DFT results

Co3Ni (space group No. 221); r2SCAN (remark: metallic, and in good metals electrons carry most of the heat); electronic thermal conductivity by Wiedemann Franz at 300 K (PBEsol) 370 W/(m K); bulk over shear modulus 2.48; longitudinal sound speed 5.99 km/s; transverse sound speed 3.07 km/s; mean sound speed 3.44 km/s; Debye temperature 465 K; minimum lattice thermal conductivity 1.4 W/(m K)
YCuIn5 (space group No. 123); r2SCAN (remark: metallic, and in good metals electrons carry most of the heat); electronic thermal conductivity by Wiedemann Franz at 300 K 46 W/(m K); bulk over shear modulus 2.87; longitudinal sound speed 3.54 km/s; transverse sound speed 1.73 km/s; mean sound speed 1.94 km/s; Debye temperature 203 K; minimum lattice thermal conductivity 0.48 W/(m K)
ScNiRhSi3 (space group I4/mmm); r2SCAN (remark: metallic, and in good metals electrons carry most of the heat); electronic thermal conductivity by Wiedemann Franz at 300 K 19 W/(m K); bulk over shear modulus 1.77; longitudinal sound speed 7.20 km/s; transverse sound speed 4.09 km/s; mean sound speed 4.54 km/s; Debye temperature 550 K; minimum lattice thermal conductivity 1.4 W/(m K)
Pd8In2As (space group No. 123); r2SCAN (remark: metallic, and in good metals electrons carry most of the heat); electronic thermal conductivity by Wiedemann Franz at 300 K (PBEsol) 62 W/(m K); bulk over shear modulus 2.95; longitudinal sound speed 4.64 km/s; transverse sound speed 2.24 km/s; mean sound speed 2.52 km/s; Debye temperature 297 K; minimum lattice thermal conductivity 0.80 W/(m K)
Zr6ZnSn (space group No. 200); r2SCAN (remark: metallic, and in good metals electrons carry most of the heat); electronic thermal conductivity by Wiedemann Franz at 300 K 10 W/(m K); bulk over shear modulus 1.86; longitudinal sound speed 4.99 km/s; transverse sound speed 2.79 km/s; mean sound speed 3.11 km/s; Debye temperature 333 K; minimum lattice thermal conductivity 0.76 W/(m K)
YSnSi (space group No. 63); r2SCAN (remark: metallic, and in good metals electrons carry most of the heat); electronic thermal conductivity by Wiedemann Franz at 300 K (PBEsol) 47 W/(m K); bulk over shear modulus 1.57; longitudinal sound speed 4.91 km/s; transverse sound speed 2.88 km/s; mean sound speed 3.19 km/s; Debye temperature 333 K; minimum lattice thermal conductivity 0.73 W/(m K)
neptunium (Np) (space group No. 62); r2SCAN (remark: metallic, and in good metals electrons carry most of the heat); electronic thermal conductivity by Wiedemann Franz at 300 K 9.0 W/(m K); bulk over shear modulus 1.45; longitudinal sound speed 3.73 km/s; transverse sound speed 2.24 km/s; mean sound speed 2.48 km/s; Debye temperature 280 K; minimum lattice thermal conductivity 0.66 W/(m K); vs lab value: longitudinal speed of sound 3.34 km/s (polycrystal, 298 K, Ultrasonic pulse overlap), transverse speed of sound 2 km/s (polycrystal, 298 K, Ultrasonic pulse overlap), Debye temperature 188 K (determined at low temperature)
Ni3InSn2 (space group P6/mmm); r2SCAN (remark: metallic, and in good metals electrons carry most of the heat); electronic thermal conductivity by Wiedemann Franz at 300 K 88 W/(m K); bulk over shear modulus 2.11; longitudinal sound speed 4.87 km/s; transverse sound speed 2.62 km/s; mean sound speed 2.93 km/s; Debye temperature 339 K; minimum lattice thermal conductivity 0.85 W/(m K)
Y3PTe2 (space group No. 164); r2SCAN+rVV10 (remark: metallic, and in good metals electrons carry most of the heat); electronic thermal conductivity by Wiedemann Franz at 300 K (r2SCAN) 19 W/(m K); bulk over shear modulus 1.71; longitudinal sound speed 4.78 km/s; transverse sound speed 2.74 km/s; mean sound speed 3.04 km/s; Debye temperature 303 K; minimum lattice thermal conductivity 0.64 W/(m K)
ScPtCu (space group No. 63); r2SCAN (remark: metallic, and in good metals electrons carry most of the heat); electronic thermal conductivity by Wiedemann Franz at 300 K 33 W/(m K); bulk over shear modulus 3.06; longitudinal sound speed 4.44 km/s; transverse sound speed 2.12 km/s; mean sound speed 2.38 km/s; Debye temperature 284 K; minimum lattice thermal conductivity 0.78 W/(m K)
TbCoC2 (space group No. 38); r2SCAN (remark: metallic, and in good metals electrons carry most of the heat); electronic thermal conductivity by Wiedemann Franz at 300 K 13 W/(m K); bulk over shear modulus 1.76; longitudinal sound speed 6.18 km/s; transverse sound speed 3.52 km/s; mean sound speed 3.91 km/s; Debye temperature 508 K; minimum lattice thermal conductivity 1.4 W/(m K)
Zr2In (space group P63/mmc); r2SCAN (remark: metallic, and in good metals electrons carry most of the heat); electronic thermal conductivity by Wiedemann Franz at 300 K 12 W/(m K); bulk over shear modulus 2.07; longitudinal sound speed 4.83 km/s; transverse sound speed 2.62 km/s; mean sound speed 2.92 km/s; Debye temperature 309 K; minimum lattice thermal conductivity 0.71 W/(m K)
LaPtGaAl2 (space group I4mm); r2SCAN (remark: metallic, and in good metals electrons carry most of the heat); electronic thermal conductivity by Wiedemann Franz at 300 K 27 W/(m K); bulk over shear modulus 1.97; longitudinal sound speed 4.69 km/s; transverse sound speed 2.58 km/s; mean sound speed 2.88 km/s; Debye temperature 315 K; minimum lattice thermal conductivity 0.74 W/(m K)
B2 TmCd; r2SCAN (remark: metallic, and in good metals electrons carry most of the heat); electronic thermal conductivity by Wiedemann Franz at 300 K 35 W/(m K); bulk over shear modulus 2.03; longitudinal sound speed 3.41 km/s; transverse sound speed 1.86 km/s; mean sound speed 2.07 km/s; Debye temperature 212 K; minimum lattice thermal conductivity 0.47 W/(m K)
Zr2Ga (space group I4/mcm); r2SCAN (remark: metallic, and in good metals electrons carry most of the heat); electronic thermal conductivity by Wiedemann Franz at 300 K 19 W/(m K); bulk over shear modulus 1.93; longitudinal sound speed 5.26 km/s; transverse sound speed 2.91 km/s; mean sound speed 3.25 km/s; Debye temperature 354 K; minimum lattice thermal conductivity 0.83 W/(m K)
Nb5AlP2 (space group No. 140); r2SCAN (remark: metallic, and in good metals electrons carry most of the heat); electronic thermal conductivity by Wiedemann Franz at 300 K 22 W/(m K); bulk over shear modulus 1.65; longitudinal sound speed 6.95 km/s; transverse sound speed 4.02 km/s; mean sound speed 4.47 km/s; Debye temperature 527 K; minimum lattice thermal conductivity 1.3 W/(m K)